Simulation summary

Calculations on Fe6PtNi (No. 187) with EAM (force field) yield a minimum optical phonon frequency ω_min at the Γ point (imaginary modes negative) of 87.86 cm^-1.
Calculations on ordered ZnS0.5Se0.5 (No. 156) with GW (G0W0 from PBEsol) yield a computed lowest direct bandgap of 2.618 eV.
Calculations on Zr2VRu3Si3 (No. 38) with MACE-MPA-0 (machine-learned potential) yield a mean atomic volume of 15.3 Å³ per atom.
Calculations on β-NaS (P63/mmc) (+1% uniaxial strain along [0001]) with PBE yield a mean transverse normal strain of -0.120 %.
Experimentally, BaF2 (Fm-3m) has a static permittivity of 7.3 (at 2 MHz). Calculations on orthorhombic BaF2 with PBEsol yield an εs of 12.2.
Calculations on ordered Hf0.5Ti0.5N (No. 164) with PBE yield a mean atomic volume of 11.1 Å³ per atom.
Experiment gives HfO2 (P21/c) a volume of 11.53 Å³/atom (diffraction). With LDA+U, we obtain for rutile HfO2 a mean atomic volume of 12.1 Å³ per atom.
With r2SCANh, we obtain for Hf2ZrGeO8 (No. 38) a computed lowest direct bandgap of 3.808 eV.